{"compound": "Ti2CaO4", "space_group": "No. 63", "method": "GFN1-xTB (tight binding)", "volume per atom [Å³ per atom]": 7.5, "experimental value": "volume = 10.87 Å³/atom (diffraction)"}
{"compound": "Si2C3", "space_group": "No. 160", "method": "LDA", "DOS within ~0.2 eV of E_F [states/eV per atom]": 0.134}
{"compound": "InAlB2N4", "space_group": "P3m1", "method": "mBJ", "directionally averaged hole effective mass (harmonic mean) [m_0]": 0.782, "median ħω of optical transitions [eV]": 9.488}
{"compound": "uranium diantimonide", "space_group": "No. 62", "method": "PBEsol", "DOS within ~0.4 eV of E_F [states/eV per atom]": 2.267, "highest spin magnetic moment among all atomic sites [μB]": 1.954, "experimental value": "USb2 (P4/nmm): ordered moment = 1.88 μB (for U)"}
{"compound": "magnesium zirconate", "space_group": "No. 99", "system": "fixed MgTiO3 cell", "method": "MS2", "electron band mass [m_0]": 0.40}
{"compound": "Mo3TaS2Se4Te2", "space_group": "No. 156", "method": "rev-vdW-DF2", "density [g/cm³]": 7.264, "average nearest-neighbour interatomic distance [Å]": 2.584, "lattice parameter a [Å]": 3.310, "c-axis length [Å]": 26.60, "average of the 6 shortest interatomic distances from the Ta site [Å]": 2.809}
{"compound": "Zr3TaNb8", "space_group": "R3m", "system": "+0.5% biaxial strain in the (10-10) plane", "method": "r2SCAN", "DOS within ~0.4 eV of E_F [states/eV per atom]": 1.466, "total energy per atom referenced to zero strain [meV per atom]": 0.431, "average of the two in-plane principal stresses (tension taken as positive) [GPa]": 0.697}
{"compound": "IrGe", "space_group": "No. 198", "method": "MACE-MPA-0 (machine-learned potential)", "remark": "without LO-TO splitting", "highest-frequency Γ mode without LO–TO splitting [cm^-1]": 194}